{"formula": "SnTiPb2O6", "sg": "#25", "xc": "r²SCAN", "average electron effective mass [m₀]": 0.65}
{"formula": "RbCs3Se2", "sg": "#122", "xc": "r²SCAN", "average electron effective mass [m₀]": 0.34}
{"formula": "Mn2WB4", "sg": "#71", "case": "+3% (010) biaxial strain", "xc": "r²SCAN", "remark": "doubtful", "volume per atom [Å³ per atom]": 8.9}
{"formula": "NiCo2Fe", "sg": "#139", "xc": "r²SCAN", "electronic density of states near the Fermi level (within about 0.2 eV) [states/eV per atom]": 0.731, "average Fermi velocity [10⁵ m/s]": 4.098, "spin polarisation in the vicinity of the Fermi level [%]": -64.16, "maximum site-projected spin moment [Bohr magnetons]": 2.867}
{"formula": "CaAgPb2", "sg": "P4/nmm", "xc": "PET-MAD-S 1.6 (machine-learned potential)", "isotropic shear modulus μ (Hill approximation) [GPa]": 13.58, "Young's modulus (Voigt–Reuss–Hill average) [GPa]": 36.66, "c11 [GPa]": 57.09, "c12 [GPa]": 38.30, "c13 [GPa]": 30.64, "c33 [GPa]": 53.61}
{"formula": "BiSc3O7", "sg": "#63", "xc": "SevenNet-0 (machine-learned potential)", "isotropic shear modulus μ (Hill approximation) [GPa]": 57.16, "Young's modulus (Voigt–Reuss–Hill average) [GPa]": 152.5, "ν_VRH": 0.334, "vL (polycrystal) [km/s]": 6.441, "transverse wave speed cT in a polycrystalline solid [km/s]": 3.219, "elastic-constant Debye temperature TD [K]": 463.6}
{"formula": "NbCaNO2", "sg": "#140", "xc": "r²SCAN", "calculated band gap Eg [eV]": 0.88, "experimental value": "NbCaNO2 (perovskite, Pnma): band gap = 2.0 eV"}
{"formula": "MgCdCu4O6", "sg": "Pmm2", "xc": "SevenNet-0 (machine-learned potential)", "isotropic shear modulus μ (Hill approximation) [GPa]": 31.28, "Young's modulus (Voigt–Reuss–Hill average) [GPa]": 82.08, "ν_VRH": 0.312, "vL (polycrystal) [km/s]": 4.401, "transverse wave speed cT in a polycrystalline solid [km/s]": 2.301, "elastic-constant Debye temperature TD [K]": 340.5}
{"formula": "ZrPt3TeSe7", "sg": "#156", "case": "uniaxial [11-20] strain of +3%, laterally clamped", "xc": "GFN1-xTB (tight binding)", "electronic density of states near the Fermi level (within about 0.4 eV) [states/eV per atom]": 0.539}
{"formula": "TiMn2ZnO6", "sg": "#146", "case": "+1.5% (0001) biaxial strain", "xc": "HSE06", "lattice constant a [Å]": 5.102, "lattice parameter c [Å]": 13.90, "density ρ [g/cm3]": 5.072, "nearest-neighbor distance averaged over all atoms [Å]": 1.927, "smallest first-neighbour distance of manganese [Å]": 1.894, "first-shell Mn bond distance (max.) [Å]": 2.287}
{"formula": "stannite Cu2CdSiTe4", "sg": "I-42m", "case": "-1.5% biaxial strain in the (100) plane", "xc": "HSE06", "calculated Eg^dir [eV]": 1.274}
{"formula": "TiRhPdGa", "sg": "F-43m", "xc": "PBEsol", "remark": "doubtful: the cell is unstable against strain in DFT", "c11 [GPa]": 161.5, "c12 [GPa]": 213.2, "c44 [GPa]": 78.02}
{"formula": "cubic ReK2Cl6", "case": "uniaxial strain ∥ [001]: +1.5%", "xc": "HSE06", "remark": "not the ground state", "volume per atom [Å³ per atom]": 27.9, "experimental value": "unstrained ReK2Cl6 (Fm-3m): volume = 26.64 Å³/atom (diffraction)"}
{"formula": "C20H10N2", "sg": "#2", "case": "at a pressure of 4 GPa", "xc": "evGW0@r2SCAN", "calculated Eg^dir [eV]": 2.003}
{"formula": "ZrPbO3", "sg": "#11", "case": "uniaxial strain ∥ [010]: +1.2%", "xc": "PBEsol", "average electron effective mass [m₀]": 0.59}
{"formula": "C6H6N2O5", "sg": "#14", "xc": "HSE06+D3", "calculated band gap Eg [eV]": 4.11}
{"formula": "Al2FeVMn2Ti2", "sg": "#115", "xc": "PBEsol+SOC", "remark": "doubtful", "calculated band gap Eg [eV]": 0.00}
{"formula": "Fe2YLaCSi2", "sg": "#8", "case": "uniaxial [010] strain of +2.4%, laterally clamped", "xc": "r²SCAN", "nearest-neighbor distance averaged over all atoms [Å]": 2.182, "smallest first-neighbour distance of carbon [Å]": 1.780, "first-shell C bond distance (max.) [Å]": 1.784}
{"formula": "InGaMgO4", "sg": "R3m", "xc": "HSE06", "remark": "doubtful: it includes the strain energy of another functional's geometry", "formation energy per atom [eV atom⁻¹]": -2.08}
{"formula": "In4Cu2AsPSe4", "sg": "#21", "xc": "HSE06", "remark": "doubtful: it includes the strain energy of another functional's geometry", "formation energy per atom [eV atom⁻¹]": -0.51}
{"formula": "HgSnS2", "sg": "#166", "case": "at a pressure of 1.5 GPa", "xc": "r²SCAN", "volume per atom [Å³ per atom]": 22.1}
{"formula": "Ir2MnTa", "sg": "#47", "case": "+1.5% (001) biaxial strain", "xc": "LDA", "remark": "not the ground state", "calculated band gap Eg [eV]": 0.00}
{"formula": "C10H6Tl2F4N4", "sg": "#12", "case": "at a pressure of 2 GPa", "xc": "N12", "average electron effective mass [m₀]": 1.84}
{"formula": "WMo2O8", "sg": "P-3m1", "xc": "LDA", "remark": "doubtful: it includes the strain energy of another functional's geometry", "formation energy per atom [eV atom⁻¹]": -2.21}